Computed values

Nb11VB23H (Cm), (11-3) surface; r2SCAN; specific surface energy: 2.20 J m-2
PbPd2Mg (Fm-3m); r2SCAN; bulk modulus B0: 102 GPa
CdMgS2 (P-4m2); derived from HSE06, and from the study of doping limits (r2SCAN, against HSE06's band edges); separation of the n-type and p-type Fermi-level pinning energies: 3.30 eV
GaBaI3 (Pnma), H in an interstitial position; the study of a defect (r2SCAN, against HSE06's band edges); defect formation energy (DFE) with EF at the center of the band gap, under defect-favoring growth conditions: 0.91 eV
Pd3Zr (I4/mmm); r2SCAN; shear modulus of elasticity: 74 GPa; Young modulus: 195 GPa
WTi2Cr3O16 (P21/m); HSE06; calculated band gap: 2.88 eV
Zr3Ca2O8 (P-1); HSE06; calculated band gap: 5.55 eV
vanadium diphosphide (VP2) (I4/mcm); r2SCAN; average volume per atom: 13.8 Å³/atom
Be2CdHgSe4 (I-4); r2SCAN+rVV10; density: 6.10 g/cc; energy relative to the most stable decomposition products: 26 meV/atom; cohesive energy: 3.26 eV atom⁻¹
Ta4ThS8 (P63/mmc); r2SCAN; average volume per atom: 21.0 Å³/atom
Nb3ZrC4 (R-3m), (01-18) surface; r2SCAN; electron work function: 3.48 eV
NdBa2SbO6 (R-3); r2SCAN; average volume per atom: 15.8 Å³/atom; vs expt.: NdBa2SbO6 (Fm-3m): volume 15.59 Å³/atom (diffraction)